Compound, Space group, Case, Method, Result, lab value
CoAgLiF₄, P2, -, PBE+U, lattice constant a 6.434 angstrom; unit-cell edge length b 6.434 angstrom; unit-cell parameter c 9.138 angstrom; cell angle beta (conventional cell) 90.10 °, -
Ga₂Cu₄Eu, I4/mcm, -, PBE+U, lattice constant a 7.852 angstrom; unit-cell parameter c 7.563 angstrom, -
W3MoS8, Imm2, -, PBE+D3(BJ), lattice constant a 3.153 angstrom; unit-cell edge length b 24.23 angstrom; unit-cell parameter c 5.461 angstrom; mass density 7.198 g/cm^3; ⟨dNN⟩ 2.404 angstrom; minimum first-shell distance around W 2.399 angstrom, -
ilmenite-type magnesium metagermanate, R3̄, uniaxially strained by +1.5% along [112̄0], LDA, lattice constant a 4.919 angstrom; unit-cell parameter c 13.56 angstrom; mass density 5.030 g/cm^3; ⟨dNN⟩ 1.890 angstrom; minimum first-shell distance around Ge 1.857 angstrom; largest Ge–ligand distance in the first coordination shell 1.960 angstrom, "unstrained MgGeO3 (ilmenite, R-3): a = 4.932, c = 13.723 Å (40 K, X-ray powder diffraction), density 4.97 g/cm³"
Pt4S5Se3, Cm, at 4 GPa, PBE+D3(BJ), lattice constant a 20.53 angstrom; unit-cell edge length b 3.591 angstrom; unit-cell parameter c 6.215 angstrom; mass density 8.929 g/cm^3; ⟨dNN⟩ 2.405 angstrom; average Pt-site bond length (6 nearest neighbors) 2.426 angstrom, -
ordered Ga₀.₇₅Al₀.₂₅As, P3m1, -, PBEsol, lattice constant a 4.011 angstrom; unit-cell parameter c 13.20 angstrom; mass density 4.836 g/cm^3; ⟨dNN⟩ 2.460 angstrom; minimum first-shell distance around Al 2.456 angstrom; largest Al–ligand distance in the first coordination shell 2.470 angstrom, -
ordered Zr₀.₅Ti₀.₅O₂, Pmn2₁, -1.6% equibiaxial strain in (010), PBEsol, lattice constant a 3.830 angstrom; unit-cell edge length b 6.313 angstrom; unit-cell parameter c 9.117 angstrom; mass density 3.060 g/cm^3; ⟨dNN⟩ 1.875 angstrom; minimum first-shell distance around Ti 1.774 angstrom, "unstrained Zr0.5Ti0.5O2 (orthorhombic, Pbcn): density 5.15 g/cm³ (theoretical density from unit cell)"
Sn₂Ge₂SeTe₃, Pm, uniaxially strained by -1.5% along [100], rev-vdW-DF2, lattice constant a 4.501 angstrom; unit-cell edge length b 4.284 angstrom; unit-cell parameter c 11.95 angstrom; mass density 6.083 g/cm^3; ⟨dNN⟩ 2.759 angstrom; minimum first-shell distance around Se 2.536 angstrom, -
BAlPSb, R3m, at 4 GPa, PBEsol, lattice constant a 3.120 angstrom; unit-cell parameter c 24.00 angstrom; mass density 4.692 g/cm^3; ⟨dNN⟩ 2.143 angstrom; average P-site bond length (3 nearest neighbors) 1.893 angstrom, -
Al₂LuLaO₆, P3̄m1, at 5 GPa, PBEsol, lattice constant a 3.481 angstrom; unit-cell parameter c 11.29 angstrom; mass density 6.503 g/cm^3; ⟨dNN⟩ 1.922 angstrom; average La-site bond length (6 nearest neighbors) 2.325 angstrom, -
Si2C3, R3m, -, PBEsol, lattice constant a 2.804 angstrom; unit-cell parameter c 41.21 angstrom; mass density 3.275 g/cm^3; ⟨dNN⟩ 1.737 angstrom, -
Mo₅Ta₃, Pmmm, -1.5% equibiaxial strain in (010), r2SCAN, lattice constant a 3.160 angstrom; unit-cell edge length b 4.565 angstrom; unit-cell parameter c 8.993 angstrom; mass density 13.09 g/cm^3; ⟨dNN⟩ 2.729 angstrom; minimum first-shell distance around Ta 2.695 angstrom, -
InAlO₃, R3c, at 15 GPa, PBE, lattice constant a 5.103 angstrom; unit-cell parameter c 12.95 angstrom; mass density 6.474 g/cm^3; ⟨dNN⟩ 1.909 angstrom; minimum first-shell distance around O 1.866 angstrom; largest O–ligand distance in the first coordination shell 2.311 angstrom, -
VSn2S3Se3, P3m1, -, PBE+D3(BJ), lattice constant a 3.617 angstrom; unit-cell parameter c 17.47 angstrom; mass density 5.213 g/cm^3; ⟨dNN⟩ 2.572 angstrom; minimum first-shell distance around S 2.569 angstrom; largest S–ligand distance in the first coordination shell 2.574 angstrom, -
LuCsS₂O₈, C2/m, +0.5% equibiaxial strain in (100), PBE, lattice constant a 9.369 angstrom; unit-cell edge length b 5.444 angstrom; unit-cell parameter c 8.852 angstrom; mass density 3.678 g/cm^3; ⟨dNN⟩ 1.691 angstrom; minimum first-shell distance around Cs 3.324 angstrom, -
Cr₂In₂O₇, R3̄m, -, PBE+U, lattice constant a 6.961 angstrom; unit-cell parameter c 17.74 angstrom, -
Pt₂LaSi, R3̄m, -, PBEsol, lattice constant a 4.193 angstrom; unit-cell parameter c 15.67 angstrom; mass density 11.63 g/cm^3; ⟨dNN⟩ 2.659 angstrom; minimum first-shell distance around La 3.113 angstrom; largest La–ligand distance in the first coordination shell 3.561 angstrom, -
ordered Ta₀.₅Nb₀.₅N, P6̄m2, at 6 GPa, PBEsol, lattice constant a 2.936 angstrom; unit-cell parameter c 5.505 angstrom; mass density 12.20 g/cm^3; ⟨dNN⟩ 2.182 angstrom; minimum first-shell distance around N 2.180 angstrom; largest N–ligand distance in the first coordination shell 2.187 angstrom, -
Au₂Th, P6/mmm, at 1.5 GPa, r2SCAN, lattice constant a 4.765 angstrom; unit-cell parameter c 3.422 angstrom; mass density 15.45 g/cm^3; ⟨dNN⟩ 2.914 angstrom; minimum first-shell distance around Au 2.751 angstrom; largest Au–ligand distance in the first coordination shell 2.751 angstrom, "Au2Th (P6/mmm) at ambient pressure: a = 4.74, c = 3.402 Å (diffraction)"
RuO₂ (ruthenium oxide), P4₂/mnm, -, PBEsol, lattice constant a 4.466 angstrom; unit-cell parameter c 3.094 angstrom; mass density 7.161 g/cm^3; ⟨dNN⟩ 1.933 angstrom, "a = 4.51, c = 3.11 Å (tetragonal), density 6.97 g/cm³ (rutile)"
ordered Ge₁.₅Si₁.₅N₄, P6̄, +1.2% equibiaxial strain in (0001), PBE, lattice constant a 7.980 angstrom; unit-cell parameter c 3.001 angstrom; mass density 4.155 g/cm^3; ⟨dNN⟩ 1.785 angstrom; minimum first-shell distance around N 1.756 angstrom; largest N–ligand distance in the first coordination shell 1.886 angstrom, -
BiNaO₂, C2/c, uniaxially strained by +1.5% along [001], PBE, lattice constant a 7.357 angstrom; unit-cell edge length b 7.265 angstrom; unit-cell parameter c 6.072 angstrom; mass density 6.782 g/cm^3; ⟨dNN⟩ 2.228 angstrom; minimum first-shell distance around Bi 2.142 angstrom, "BiNaO2 (C2/c): a = 7.392, b = 7.255, c = 5.882 Å (diffraction, on the paper's own axes)"
AlGaBN₃, P3m1, -, PBE, lattice constant a 2.995 angstrom; unit-cell parameter c 7.323 angstrom; mass density 4.365 g/cm^3; ⟨dNN⟩ 1.739 angstrom, -
Pt₂CoFeB₄, Pm, -, LDA, lattice constant a 3.817 angstrom; unit-cell edge length b 3.020 angstrom; unit-cell parameter c 6.297 angstrom; mass density 12.54 g/cm^3; ⟨dNN⟩ 1.945 angstrom; cell angle beta (conventional cell) 90.13 °, -